At the WC level, Sn2CGe [Fmm2, orthorhombic] shows a theoretical bandgap energy of 0.00 eV.

At the r2SCAN meta-GGA level, BaO [P63/mmc, hexagonal] shows a lattice parameter a of 4.537 Å, a c-axis length of 5.574 Å, a ρ of 5.124 g/cc and a mean NN distance of 2.619 Å. Experimentally, BaO (Fm-3m) has a density of 5.992 g/cm³.

At the HSEsol level, In2Nb [P4/mmm, tetragonal] shows a lowest ω_opt(Γ) (< 0 if imaginary) of 67.42 cm⁻¹.

At the r2SCAN meta-GGA level, In3SbS2 [Fmmm] shows an electronic density of states near the Fermi level (within about 0.4 eV) of 0.292 states/eV per atom and a highest zone-center phonon frequency of the computed cell of 250.6 cm⁻¹.

At the r2SCAN meta-GGA level, LaBiFeAlO6 [R3] (remark: not the ground state; doubtful: two programs disagree under PBEsol) shows an average electron effective mass of 1.37 m0.

At the DFT (PBEsol) level, Al3Pd2Nb [P4/mmm, tetragonal] shows an E_form of -0.70 eV per atom.

At the AM05 level, rhombohedral perovskite NbKO3 (+2.4% biaxial strain in the (11-20) plane) shows a theoretical smallest direct gap of 2.952 eV.

At the DFT (PBEsol) level, BaAl2Ge2 [I4/mmm] shows an electrical resistivity at 300 K of 24.2 μΩ-cm.

At the r2SCAN meta-GGA level, AlB5N6 [R3, rhombohedral] shows a Voigt–Reuss–Hill shear modulus of 280.6 GPa, a Young's modulus (Voigt–Reuss–Hill average) of 660.5 GPa, a second-order elastic constant C11 of 751.2 GPa, a second-order elastic constant C12 of 178.8 GPa and a second-order elastic constant C13 of 119.8 GPa.

At the DFT (PBEsol) level, AuPd2V [P4/mmm, tetragonal] (-1.5% uniaxial strain along [100]) shows a theoretical bandgap energy of 0.00 eV.

At the DFT (PBEsol) level, Ca2NaKBr6 [R3, rhombohedral] (on the lattice of KNaSr2Br6) (remark: without LO-TO splitting) shows a maximum zone-center phonon frequency (no LO-TO splitting) of 186 cm⁻¹.

According to LAK, Ca2LiPSe [P4/mmm, tetragonal] has a theoretical smallest direct gap of 1.971 eV.

According to HISS, PbSnGeCSi8 [P1, triclinic] has a volume per atom of 20.2 Å³/atom.

According to vdW-DF-cx, Al2Mg6La [P4/mmm, tetragonal] has a volume per atom of 23.5 Å³/atom.

At the evGW@r2SCAN level, PdRb2F3Br [Amm2, orthorhombic] shows a theoretical bandgap energy of 6.05 eV.

According to vdW-DF3-opt2, CaAl2S4 [R-3m] has a theoretical bandgap energy of 1.56 eV. In the lab, CaAl2S4 (Fddd) shows a band gap of 4.83 eV (single crystal, 13 K, optical absorption).

According to DD-r2SCANH, Ga3InN4 [Amm2, orthorhombic] (+2% biaxial strain in the (001) plane) has a theoretical smallest direct gap of 1.968 eV. Measurements on Ga3InN4 (alloy, P63mc) find a band gap of 2.55 eV (film, 105 nm, 295 K, optical transmission).

At the DFT (PBEsol) level, TiSrP2O8 [P-3, trigonal] (remark: doubtful) shows an average electron effective mass of 2.22 m0.

At the DFT (PBEsol) level, PdNb3 [P4/mmm, tetragonal] (remark: doubtful) shows an electronic density of states near the Fermi level (within about 0.2 eV) of 1.036 states/eV per atom.

According to WC, LaTeCl [P4/nmm, tetragonal] has a volume per atom of 27.5 Å³/atom.

At the PET-OMat-S (machine-learned potential) level, NiTe2 [Pnnm, orthorhombic] shows a lowest ω_opt(Γ) (< 0 if imaginary) of 74.20 cm⁻¹.

According to r2SCAN meta-GGA, Ga2Ag2SeSTe2 [C2, monoclinic] has a theoretical bandgap energy of 1.01 eV.

According to SG4, Sn4RuP4 [P1] has an E_form of -0.19 eV per atom.

At the HSE06 hybrid DFT level, GaAlSe5 [I-4, tetragonal] (remark: doubtful) shows an average electron effective mass of 0.56 m0.